GaO₃Sc in R3̄, No. 148, R3̄ ordering, 38% unlike pairs / MACE-MPA-0 (machine-learned potential) / volume: 11.0 Å3/atom
BiP₆ in C2/m, No. 12, [001] axis strained uniaxially by +0.5% / PET-OMat-S (machine-learned potential) / volume: 20.0 Å3/atom
AuCuNa₂O₄ in Amm2, No. 38 / SevenNet-0 (machine-learned potential) / volume: 14.9 Å3/atom
HfO₇Sr₃Ti in I4mm, No. 107, under biaxial strain of -2% in the (110) plane / GGA-PBEsol / volume: 13.3 Å3/atom
GeO₄Sn in Pmn2₁, No. 31, under biaxial strain of -1% in the (010) plane / PET-OMat-S (machine-learned potential) / volume: 11.1 Å3/atom
Ru2Rh in Cmcm / r²SCAN / volume: 13.6 Å3/atom
AsCa₂K₂P in P4mm, No. 99 / LDA / volume: 30.4 Å3/atom
Ge₂MgO₆Zn in R3, No. 146, [112̄0] axis strained uniaxially by -1.6% / rigid-ion Morse (force field) / volume: 9.8 Å3/atom
GeSn in Cm, No. 8, under biaxial strain of +0.5% in the (001) plane / GGA-PBE / volume: 24.1 Å3/atom
Au in Fm3̄m, No. 225 / SevenNet-l3i5 (machine-learned potential) / volume: 18.1 Å3/atom [expt.: volume 16.88 Å³/atom (293 K, diffraction)]
MgGe2TiO5 in P3m1, at 0.5 GPa / rVV10 / volume: 14.1 Å3/atom
BiLi₂NPb in P4mm, No. 99 / MS2 / volume: 18.8 Å3/atom
Al₃InN₄ in Pm3̄m, No. 221, 9 GPa / LDA / volume: 9.1 Å3/atom
AlHf₂N₅Ti₂ in Imm2, No. 44 / MACE-MPA-0 (machine-learned potential) / volume: 10.4 Å3/atom
Ag₂AuIn in P3m1, No. 156 / RPBE / volume: 20.2 Å3/atom
ZrTiSi4 in Amm2, -0.5% uniaxial strain along [010] / PET-OMAD-S (machine-learned potential) / volume: 15.1 Å3/atom